TM run on BaRu2BP in I4mm, (100) surface, 6.0 Å film finished: density of states within about 0.2 eV of the Fermi level = 0.596 states/eV per atom
optB88-vdW run on Ag3TiF7 in R3m, Bi substituting for Ti, 1 in 4 (remark: doubtful: it includes the strain energy of another functional's geometry) finished: substitution energy = 6.93 eV
HSE06 hybrid DFT run on LaIr3Zn2 in P6/mmm, no. 191, neutral Zn_i, pure-element reservoirs, 36-atom supercell (remark: doubtful: it includes the strain energy of another functional's geometry) finished: formation energy = -0.76 eV
SOGGA run on ThPt2(001) in I4/mmm, no. 139, slab thickness = 7.2 Å finished: surface energy = 1.24 J/m²
DFT (PBEsol) run on LaPtGe2 in P21/m, Ga substituting for Ge (3-fold site), 1 in 16 finished: lattice constant a = 4.356 Å, lattice constant b = 4.408 Å, lattice constant c = 8.883 Å, mean distance from the doped site to its 3 nearest neighbours = 2.481 Å, change in volume per atom = 0.098 %
HSE06 hybrid DFT run on SrZrP2O8 in P-1, no. 2, H_O (site 7 of 8), 1 out of 32 finished: substitution energy = 6.01 eV
OFR2 run on YFeSi in P4/nmm, no. 129, Ti_Y, 1 out of 8 finished: density of states within about 0.4 eV of the Fermi level = 0.798 states/eV per atom
HSE12 run on W2Mo3N5 in P-6m2, no. 187 finished: density of states within about 0.4 eV of the Fermi level = 0.424 states/eV per atom
DFT (PBEsol) run on Mg2Zr3O8 in C2/m, V substituting for Zr (site 2 of 2), 1 in 6 finished: substitution energy = 3.39 eV
r2SCAN meta-GGA run on MgZn3S4 in I-42m, no. 121, Se_S, 1 out of 16 (remark: doubtful) finished: substitution energy = 0.36 eV
r2SCAN meta-GGA run on TiHfNbC3(110) in I4mm, no. 107, slab thickness = 6.7 Å finished: calculated band gap = 0.00 eV
HSEsol run on LaO(001) in I-43m, no. 217, slab thickness = 11.1 Å (remark: doubtful: it includes the strain energy of another functional's geometry) finished: surface energy = 0.59 J/m²
r2SCAN meta-GGA run on ZrVSb, (100) film, about 8 Å thick (on the ordered crystal's own axes), with Bi for the outermost Sb (remark: doubtful: the cells may be in different spin or electronic states, so their differences needn't come from the stated change) finished: magnetic moment = 0.38 μB per atom
HSE06 hybrid DFT run on chalcopyrite CuBS2, Pb_Cu, 1 out of 8 finished: calculated widest gap near the Fermi level = 1.021 eV, calculated gap between filled and empty levels = 0.000 eV; vs measured: undoped CuBS2 (I-42d): band gap 3.61 eV (powder, UV-Vis diffuse reflectance)
RPA@r²SCAN run on SrAsP2 in P-1, no. 2 finished: formation energy = -0.71 eV per atom
TM run on Zr3TaSi2 in Fmm2, no. 42, Nb_Ta, 1 out of 6 (remark: doubtful: it includes the strain energy of another functional's geometry) finished: substitution energy = -0.10 eV
r2SCAN meta-GGA run on Sc2HfZn6 in P6/mmm, no. 191 finished: density of states within about 0.4 eV of the Fermi level = 0.614 states/eV per atom
DFT (PBEsol) run on Ti2InN MAX phase, Na_In, 1 out of 8 finished: density of states within about 0.4 eV of the Fermi level = 0.563 states/eV per atom
r2SCAN meta-GGA run on MgAs4 in P21/c, no. 14 finished: hole mass (harmonic mean over directions) = 0.307 m_e, median energy of the optical transitions = 3.857 eV
optB88-vdW run on Ti2Si(100) in I4/mcm, no. 140, slab thickness = 15.2 Å finished: density of states within about 0.2 eV of the Fermi level = 0.781 states/eV per atom
r²SCAN+D3(BJ) run on AlOCl in Pca21, no. 29, ultrathin sheet, number of layers: 2 finished: electron effective mass = 0.48 electron masses
r2SCAN meta-GGA run on Cs2UBr6(111) in Fm-3m, no. 225, slab thickness = 6.4 Å (remark: doubtful: the run may have ended in a false, metastable or unconverged electronic or spin state) finished: electron affinity = 3.73 eV
HSE03 run on VAl5, slab cut parallel to the (10-10) plane, ~13 Å thick ({11-20} of the parent hexagonal lattice), outermost Al replaced by In finished: magnetic moment = 0.33 μB per atom
DFT-LDA run on Ta2Mo2S3Se5 in P3m1, no. 156 finished: density of states within about 0.4 eV of the Fermi level = 0.380 states/eV per atom